DFT results

With PET-OMat-S (machine-learned potential), we obtain for InNa3 in I4/mmm (at 4 GPa) a V/N of 24.5 Å³ per atom. With MACE-MPA-0+D3(BJ) (machine-learned potential), we obtain for ordered MgGa0.5Al1.5O4 in Cm (-1.2% uniaxial strain along [010]) a V/N of 10.1 Å³ per atom. Calculations on Ge2Si in I-4m2 (+2% biaxial strain in the (001) plane) with DFT (LDA) yield a V/N of 22.1 Å³ per atom. With DFT (LDA), we obtain for ordered MgHf0.5Zr0.5O3 in P4/mmm a V/N of 13.1 Å³ per atom. Calculations on ordered In0.75Ga0.25P in I422 (at 0.5 GPa) with PET-OMat-S (machine-learned potential) yield a V/N of 20.4 Å³ per atom. Calculations on Ta3CN2 in Amm2 with MACE-MPA-0 (machine-learned potential) yield a V/N of 11.5 Å³ per atom. With DFT-PBE, we obtain for N5Sc4Y in C2/m a V/N of 12.2 Å³ per atom. Calculations on As2SrZn2 in P-3m1 with PBEsol+D3 yield a V/N of 21.4 Å³ per atom. With DFT-PBE, we obtain for rock-salt TiN in Fm-3m a V/N of 9.6 Å³ per atom. As measured, TiN (Fm-3m) has a volume of 9.49 Å³/atom (diffraction). With SevenNet-0 (machine-learned potential), we obtain for HNNb in Pmn2_1 a V/N of 9.6 Å³ per atom. Calculations on cubic perovskite lead(II) titanate (started as Pm-3m) with DFT-PBE yield a V/N of 12.5 Å³ per atom. When PbTiO3 (P4mm) is measured, the volume is 12.67 Å³/atom (158 K, diffraction). Calculations on ordered WS0.5Se1.5 in P-3m1 (P-3m1 order with 5% unlike pairs) with rev-vdW-DF2 yield a V/N of 19.9 Å³ per atom. With DFT-PBEsol, we obtain for Li8O6W in R-3 a V/N of 8.5 Å³ per atom. Calculations on CuIn in R-3m (at 10 GPa) with DFT-PBE yield a V/N of 16.6 Å³ per atom. With DFT-PBE, we obtain for AlMn8Nb3 in P3m1 (-3% biaxial strain in the (0001) plane) a V/N of 12.5 Å³ per atom. With MACE-MPA-0+D3(BJ) (machine-learned potential), we obtain for TeI2 in P42/mnm a V/N of 47.4 Å³ per atom. With MACE-MPA-0 (machine-learned potential), we obtain for Li2TaNbO6 in R3 a V/N of 11.0 Å³ per atom. With DFT-PBE, we obtain for Ta5V2Fe6 in R-3m a V/N of 14.0 Å³ per atom. With DFT-PBEsol, we obtain for gallium iron oxide in R32 a V/N of 9.8 Å³ per atom. With SevenNet-l3i5 (machine-learned potential), we obtain for Sr2HfZrO6 in P4/mmm (at 10 GPa) a V/N of 13.7 Å³ per atom. With MACE-MPA-0 (machine-learned potential), we obtain for BiLiReSb in I4/mmm a V/N of 22.3 Å³ per atom. Calculations on TaVO5 in P21/m with PET-MAD-S 1.6 (machine-learned potential) yield a V/N of 12.9 Å³ per atom. Measurements on TaVO5 (Pnma) find a volume of 16.19 Å³/atom (diffraction). Calculations on InKSe2 in I-42d with SevenNet-0 (machine-learned potential) yield a V/N of 33.8 Å³ per atom. Measurements on InKSe2 (C2/c) find a volume of 31.17 Å³/atom (diffraction). Calculations on zinc-blende boron monophosphide with SevenNet-l3i5 (machine-learned potential) yield a V/N of 11.7 Å³ per atom. When it is measured, the volume is 11.68 Å³/atom (diffraction). With PET-OMat-S+D3(BJ) (machine-learned potential), we obtain for pyrochlore yttrium zirconate (-0.8% biaxial strain in the (001) plane) a V/N of 13.0 Å³ per atom. With DFT-PBEsol, we obtain for NiAs-type TiSb in P63/mmc (started as P63/mmc) a V/N of 21.3 Å³ per atom. When TiSb (P63/mmc) is measured, the volume is 22.91 Å³/atom (diffraction). Calculations on 2H-molybdenum(IV) telluride in P6_3/mmc (at 0.5 GPa) with rev-vdW-DF2 yield a V/N of 25.0 Å³ per atom. Experimentally, MoTe2 (P63/mmc) at ambient pressure has a volume of 24.96 Å³/atom (diffraction). With PET-OMat-S (machine-learned potential), we obtain for diniobium pentoxide in I4/mmm a V/N of 19.7 Å³ per atom. In the lab, Nb2O5 (C2/c) shows a volume of 11.91 Å³/atom (diffraction). With MACE-MPA-0 (machine-learned potential), we obtain for LaN2OTa in Fmmm a V/N of 13.3 Å³ per atom. With r2SCAN+D3(BJ), we obtain for IPTa in P-6m2 (P-6m2 order with 35% unlike pairs) a V/N of 23.2 Å³ per atom. Calculations on MoN2Zr in P-3m1 with DFT-PBEsol yield a V/N of 10.9 Å³ per atom. With DFT-PBEsol, we obtain for CrGaO3 in R32 (+1.5% biaxial strain in the (0001) plane) a V/N of 9.8 Å³ per atom.